TASK run on Al3AsSb2 (space group I-4m2) finished: hole mass (harmonic mean over directions) = 0.254 m_e
optPBE-vdW run on Hg2Mn2S3Te (space group Pm) finished: density of states within about 0.2 eV of the Fermi level = 0.190 states/eV per atom, largest spin moment on one atom = 3.815 μB
PBEsol+D3(BJ) run on rhombohedral SnCd4S2Te3 (space group R3m) finished: hole mass (harmonic mean over directions) = 0.248 m_e
r²SCAN run on tetragonal Al2PAs (space group P-4m2), at 4 GPa finished: lowest optical phonon at the zone centre (negative if imaginary) = 122.9 cm⁻¹, mean lattice thermal conductivity at 300 K = 69.18 W/(m K), lattice thermal conductivity across the c axis at 300 K = 72.69 W/(m K), lattice thermal conductivity along the c axis at 300 K = 62.17 W/(m K), mean lattice thermal conductivity at 300 K with a single isotope of each element = 69.18 W/(m K)
r²SCAN run on rhombohedral InPbSb2 (space group R-3m) (remark: without LO-TO splitting) finished: highest zone-center phonon = 108 cm-1
HSE06 run on monoclinic lithium platinate (Li2PtO3) (space group C2/m) finished: computed smallest direct gap = 3.808 eV [experiment: band gap = 2.3 eV (UV-visible reflectance)]
PET-OMat-S (machine-learned potential) run on rhombohedral LaInSe2 (space group R3m), lattice parameters set to YInSe2 values (remark: without LO-TO splitting) finished: highest zone-center phonon = 164 cm-1
BLYP run on gurimite (barium orthovanadate), -1.5% equibiaxial strain in (0001), other strain components zero finished: energy relative to the unstrained cell = 3.988 meV/atom, mean in-plane stress, positive in tension = -2.203 GPa
TM run on orthorhombic MoTa2W3 (space group Amm2) finished: computed band gap = 0.0 eV
r²SCAN run on Ba4Mg3ZnAl2 (space group Cm) finished: mean distance from Zn to its 3 nearest neighbours = 2.787 Å, mean distance from Mg to its 3 nearest neighbours = 2.908 Å
HSE06+BSE run on rhombohedral Mg3MoO6 (space group R3) finished: binding energy of the lowest direct exciton = 1.500 eV, energy of the lowest bright exciton = 2.898 eV
LDA run on tetragonal Ir2GaAl (space group P4/mmm) finished: elastic constant C13 = 239.5 GPa, elastic constant C33 = 310.7 GPa, elastic constant C44 = 107.6 GPa, Poisson's ratio (Hill average) = 0.380, longitudinal speed of sound in a polycrystal = 4.860 km/s, transverse speed of sound in a polycrystal = 2.136 km/s
vdW-DF run on orthorhombic RePt5 (space group Cmmm) (remark: doubtful: it includes the strain energy of another functional's geometry) finished: formation energy = 0.0 eV/atom
vdW-DF2 run on monoclinic Sn2TiS6 (space group C2/m) finished: formation energy = -0.7 eV/atom
r²SCAN run on In4GeSb2Te (space group I-42m) finished: lattice constant a = 6.478 Å, lattice constant c = 12.96 Å, density = 5.511 g/cm³, mean distance to the nearest neighbour = 2.718 Å
PBEsol run on trigonal MgCd4ZnSe6 (space group P3m1) finished: elastic Debye temperature = 195.4 K
rVV10 run on tetradymite-type Bi2Te2Se, -3% axial strain in the [1-100] direction (remark: without LO-TO splitting) finished: highest zone-center phonon = 145 cm-1 [experiment: unstrained Bi2Te2Se (ordered tetradymite, quintuple layers Te-Bi-Se-Bi-Te, R-3m): highest zone-centre phonon = 154.6 cm⁻¹ (single crystal, 10 K, Raman scattering)]
PET-OMat-S (machine-learned potential) run on HfTa3C4 (space group Pm-3m) finished: longitudinal speed of sound in a polycrystal = 6.216 km/s, transverse speed of sound in a polycrystal = 3.649 km/s, elastic Debye temperature = 533.5 K
r²SCAN run on monoclinic TaNb3As2P2 (space group Cm) finished: density = 8.341 g/cm³, mean distance to the nearest neighbour = 2.554 Å, lattice constant a = 12.08 Å, lattice constant b = 3.387 Å, lattice constant c = 6.806 Å, β of the conventional cell = 106.3 °
LDA run on rhombohedral Pb2Ge2SeTe3 (space group R-3m) finished: volume = 27 Å³/atom
rigid-ion Morse (force field) run on rhombohedral Ba6MgZnO8 (space group R32) finished: volume = 19 Å³/atom
PBEsol run on antiperovskite manganese copper nitride (space group Pm-3m) (remark: not the ground state) finished: lowest optical phonon at the zone centre (negative if imaginary) = 139.8 cm⁻¹
r2SCAN+SOC run on orthorhombic La3In2 (space group Immm) finished: density of states within about 0.2 eV of the Fermi level = 0.781 states/eV per atom
r²SCAN run on tetragonal Zr3HfO8 (space group I-42m) finished: density = 7.137 g/cm³, mean distance to the nearest neighbour = 2.067 Å, lattice constant a = 5.084 Å, lattice constant c = 10.44 Å, mean distance from the Hf site to its 4 nearest neighbours = 2.060 Å